{"compound": "In3AuMg6", "space_group": "P4/mmm", "method": "r²SCAN", "theoretical energy band gap [eV]": 0.00}
{"compound": "In3TlS5", "space_group": "C2/m", "method": "a fit to the RPA's screening (on r2SCAN's bands)", "range-separation parameter μ [Å⁻¹]": 1.23}
{"compound": "LaBr2F", "space_group": "Pnma", "method": "r²SCAN", "net spin moment [Bohr magnetons per atom]": 0.00}
{"compound": "Mo15Y16O48Te", "space_group": "P-1", "method": "r2SCAN+U", "formation energy from the elements [eV atom⁻¹]": -2.90}
{"compound": "Nb10CuN12", "space_group": "P-31m", "method": "r²SCAN", "remark": "the magnetic order is undecided", "maximum on-site magnetic moment [μB]": 0.20, "saturation magnetization [T]": 0.07, "spin polarization ratio at the Fermi energy (absolute value) [%]": 2, "lowest energy among non-FM spin configurations, referenced to FM [meV per magnetic atom]": 1.6}
{"compound": "Ga4Mn3 (001) surface", "space_group": "C2/m", "method": "r²SCAN", "E_surf [J/m2]": 1.17}
{"compound": "Zn7Ni5Ho (010) surface", "space_group": "Imm2", "system": "NSP calculation", "method": "r²SCAN", "E_surf [J/m2]": 1.54}
{"compound": "skutterudite Sn3Ir2S3", "space_group": "R-3", "system": "neutral S vacancy, S-rich", "method": "r²SCAN", "defect formation energy [eV]": 3.47}
{"compound": "Cr2B", "space_group": "I4/mcm", "method": "GGA-PBEsol", "average volume per atom [Å³ per atom]": 9.1, "experiment": "volume 9.67 Å³/atom (diffraction)"}
{"compound": "Zn3La4O9", "space_group": "P21/c", "method": "r²SCAN", "elastic shear modulus [GPa]": 38, "Young's modulus E [GPa]": 101}
{"compound": "K4TeO5 (111) surface", "space_group": "P42/mnm", "method": "r²SCAN", "E_surf [J/m2]": 0.44}
{"compound": "Tl5Mg7 (31-3) surface", "space_group": "C2/m", "method": "r2SCAN+rVV10", "work function [eV]": 3.77}
{"compound": "La2SbH3", "space_group": "C2/m", "method": "HSEsol", "average volume per atom [Å³ per atom]": 18.1}
{"compound": "Hf3Te2", "space_group": "I4/mmm", "method": "r2SCAN+rVV10", "crystallographic density D_x [g/cm3]": 10.60, "energy relative to competing phases [meV atom⁻¹]": -31, "energy of cohesion [eV atom⁻¹]": 5.72, "Fermi-level density of states [per eV per atom]": 0.38}
{"compound": "Pd6B", "space_group": "C2/c", "system": "interstitial N", "method": "r²SCAN", "E_bind (single N interstitial) [eV]": -1.65, "ΔV on adding one N atom [Å3]": 11.3, "change in total cell magnetisation on addition of one nitrogen atom [μB]": 0.00}
{"compound": "Ag2MgSiO4", "space_group": "I-4", "method": "HSE", "theoretical smallest valence-to-conduction band separation at the same k-point [eV]": 2.81, "theoretical band gap including spin-orbit coupling [eV]": 2.32, "crystallographic density D_x [g/cm3]": 5.27, "energy relative to competing phases [meV atom⁻¹]": 18}
{"compound": "AlCo2Si", "space_group": "Fm-3m", "method": "r²SCAN", "net spin moment [Bohr magnetons per atom]": 0.31}
{"compound": "P", "space_group": "C2/m", "method": "r2SCAN+rVV10", "remark": "no self-trapped carrier was found", "hole self-trapping energy [eV]": 0.00}
{"compound": "Mo2WO6 (110) surface", "space_group": "P42/mnm", "method": "r²SCAN", "E_surf [J/m2]": 1.14}
{"compound": "XA-type CoFe2Si", "method": "r²SCAN", "net spin moment [Bohr magnetons per atom]": 1.31, "experiment": "saturation moment per atom 1.3 μB (polycrystal, 1.8 K, SQUID magnetometry)"}
{"compound": "C15b Ni5Hf", "method": "r²SCAN", "formation energy from the elements [eV atom⁻¹]": -0.32}
{"compound": "Hf2N", "space_group": "P42/mnm", "method": "r²SCAN", "formation energy from the elements [eV atom⁻¹]": -1.37}
{"compound": "BaCO3", "space_group": "R3m", "method": "r²SCAN", "depth of the hole polaron level [eV]": 1.77, "hole self-trapping energy [eV]": 0.713}
{"compound": "SrMgCu10", "space_group": "Pmmm", "method": "r²SCAN", "net spin moment [Bohr magnetons per atom]": 0.00}